Calculated properties

## hexagonal CdCsBr3
PBEsol results
a-axis lattice constant: 7.619 Å
length of lattice vector c: 6.705 Å
ρ: 4.779 g/cm³
mean NN distance: 2.977 Å
smallest first-neighbour distance of cadmium: 2.769 Å
longest Cd–X distance (X = first-shell neighbor): 2.769 Å
experimental value: a = 7.675, c = 6.722 Å (X-ray diffraction), density = 4.77 g/cm³ (hexagonal)

## ordered MgS0.5Se0.5 [#160]
PBE results
remark: doubtful; without LO-TO splitting
highest-frequency Γ mode without LO–TO splitting: 302 cm-1

## Ca3GeO [#221], on the lattice of Ca3PbO
HSE06 results
calculated minimum vertical band gap: 0.650 eV
experimental value: Ca3GeO (Imma): optical gap = 0.8 eV (from a Tauc plot for a direct gap, at room temperature, by diffuse reflectance, on a pressed powder)

## GaTaP [#189]
PBEsol results
formation enthalpy: -0.26 eV/atom

## ferroelectric NbLiO3 [#161]
LDA results
calculated band gap: 3.30 eV
experimental value: band gap = 4.19 eV (ultraviolet reflectivity)

## TaCa2ScO6 [#25]
PBE results
formation enthalpy: -3.09 eV/atom

## ilmenite-type NbNaO3 [#148]
PBE+D3(BJ)-ATM results
atomic volume: 12.9 Å³ per atom
experimental value: volume = 12.83 Å³/atom (diffraction)

## ZnCdCuO3 [#44]
MACE-MPA-0 (machine-learned potential) results
remark: doubtful: it relaxed to a cell whose proportions differ from the given one's by over 8%
lowest zone-center optical phonon frequency (negative if imaginary): 77.30 cm-1

## CrMoSb4 [#3]
PBE results
calculated band gap: 0.00 eV

## cubic CdTe
PET-MAD-S 1.6 (machine-learned potential) results
atomic volume: 35.2 Å³ per atom
experimental value: volume = 34.01 Å³/atom (diffraction)

## V4InAuSe8 [#216]
MACE-MPA-0 (machine-learned potential) results
formation enthalpy: -0.58 eV/atom

## GeSn2 [#119]
PET-OMat-S (machine-learned potential) results
atomic volume: 32.3 Å³ per atom

## NbReS4 [P-6m2]
LDA results
electronic density of states near the Fermi level (within about 0.2 eV): 0.692 states/eV per atom
maximum local spin moment: 0.000 μB

## GaB5N5P [#156]
PBE results
a-axis lattice constant: 2.780 Å
length of lattice vector c: 13.97 Å
ρ: 3.991 g/cm³
mean NN distance: 1.624 Å
smallest first-neighbour distance of phosphorus: 1.812 Å
longest P–X distance (X = first-shell neighbor): 1.972 Å

## BiI [Fm-3m]
r²SCAN+rVV10 results
electronic density of states near the Fermi level (within about 0.2 eV): 0.797 states/eV per atom
average Fermi velocity: 11.06 10⁵ m/s
relative total energy (C2/m phase taken as zero): 655.3 meV atom⁻¹

## HgPdBa2O4 [#123]
SevenNet-0 (machine-learned potential) results
atomic volume: 20.3 Å³ per atom